Q: What does r²SCAN+rVV10 give for an atomically thin sheet of SnS$_{2}$ (tin(IV) sulfide) (double layer, interlayer rotation 180°, S–S eclipsed across the interface)?
A: The VBM depth below vacuum is 7.1 eV.

Task: estimate the HSE06@PBE result for an atomically thin sheet of BiSbTe$_{3}$ (bilayer, 180° twist, Te on top of Bi) (remark: doubtful).
Answer: electron affinity 4.2 eV

Q: What does LDA give for an atomically thin sheet of NbS$_{2}$ (niobium disulphide) (bilayer, 180° twist, S above a hollow site)?
A: The E$_{vac}$ − E$_{F}$ is 6.3 eV.

Task: estimate the PBE+D3(BJ) result for a sheet of InBiPBr (remark: doubtful).
Answer: E$_{vac}$ − E$_{F}$ 4.9 eV

Task: estimate the PBE+D3(BJ) result for an atomically thin sheet of PtSSe (bilayer, 180° twist, Se on top of S) (remark: doubtful).
Answer: electron affinity 5.4 eV

Task: estimate the Stillinger-Weber (force field) result for monoclinic Hg$_{2}$Cd$_{2}$S$_{2}$TeSe in Pm (1/1 superlattice).
Answer: bulk elastic modulus 54 GPa

Task: estimate the HSE03 result for an atomically thin sheet of Sc$_{2}$CdSe$_{4}$.
Answer: electron affinity 3.9 eV

Task: estimate the PBEsol result for trigonal W$_{2}$ZrHfN$_{4}$ in P$\bar{3}$m1 (1/1 superlattice).
Answer: density of electronic states g(E) within roughly 0.4 eV on either side of the Fermi level 0.314 states/eV per atom

Task: estimate the r²SCAN result for rock salt cesium chloride in Fm$\bar{3}$m.
Answer: formation energy -2.2 eV/atom
In experiments on CsCl (Pm-3m), the formation enthalpy is -443.1 kJ/mol, or -2.296 eV/atom (298.15 K, evaluated thermochemical data).

Task: estimate the PET-MAD-S 1.6 (machine-learned potential) result for orthorhombic PtK$_{2}$SeS in Pmmm (1/1 superlattice).
Answer: atomic volume 26 Å3/atom

Q: What does HSE06 give for an atomically thin sheet of GeSb$_{2}$Se$_{4}$ (remark: doubtful)?
A: The VBM depth below vacuum is 5.9 eV.

Q: What does PBEsol give for CdMgZn2Se2S2 in P3m1 (4 + 4 superlattice)?
A: The atomic volume is 23 Å3/atom.

Q: What does PBE give for trigonal InAlCu$_{2}$Co$_{2}$ in P3m1 (1/1 superlattice)?
A: The magnetic moment is 0.4 Bohr magnetons per atom.

Q: What does r²SCAN give for tetragonal Cu$_{4}$Ag$_{2}$NiCo in P4/mmm (1/1 superlattice) (remark: not the ground state)?
A: The density of electronic states g(E) within roughly 0.4 eV on either side of the Fermi level is 0.393 states/eV per atom, the spin polarisation near the Fermi level is -20.42 % and the largest on-site spin moment is 1.883 μB.

Task: estimate the MACE-MPA-0+D3(BJ) (machine-learned potential) result for In2Ga2Sb3As in Pm (2 + 2 superlattice).
Answer: formation energy -0.1 eV/atom

Q: What does r²SCAN give for Ba2TaSnO6 in Fm-3m (1 + 1 superlattice)?
A: The density of electronic states g(E) within roughly 0.4 eV on either side of the Fermi level is 0.169 states/eV per atom.

Q: What does PBE+D3(BJ) give for trigonal ZrSSe in P3m1?
A: The bulk elastic modulus is 38 GPa.

Q: What does vdW-DF-cx give for cubic Mg$_{3}$Sb$_{2}$As$_{4}$ in P$\bar{4}$3m?
A: The atomic volume is 29 Å3/atom.

Task: estimate the r²SCAN result for NbMoCSi in P3m1.
Answer: atomic volume 13 Å3/atom

Task: estimate the PBE result for MnFeS2O8 in C2/m (1 + 1 superlattice) (remark: doubtful).
Answer: hole effective mass (harmonic mean over directions) 6.123 m₀

Q: What does PBE+D3(BJ) give for Tl2AlGaSe2Te2 in R3m (2 + 2 superlattice)?
A: The formation energy is -0.2 eV/atom.

Q: What does PET-OMAD-S (machine-learned potential) give for cubic Zn$_{3}$Li$_{2}$Te$_{4}$ in P$\bar{4}$3m?
A: The formation energy is -0.6 eV/atom.

Task: estimate the LDA result for an atomically thin sheet of YCl (yttrium monochloride).
Answer: density of electronic states g(E) within roughly 0.2 eV on either side of the Fermi level 1.552 states/eV per atom

Task: estimate the PET-OMat-S (machine-learned potential) result for trigonal CuNi$_{2}$Pt in P3m1.
Answer: single-crystal elastic constant C44 49.72 GPa, largest normal-mode wavenumber at the simulation cell's Brillouin-zone center 269.5 cm⁻¹, Poisson's ratio ν$_{H}$ in the Hill approximation 0.333, polycrystalline longitudinal elastic wave velocity v$_{l}$ 4.824 km s⁻¹, transverse sound velocity v$_{t}$ of the polycrystalline aggregate 2.414 km s⁻¹ and Debye temperature from elastic wave velocities 346.8 K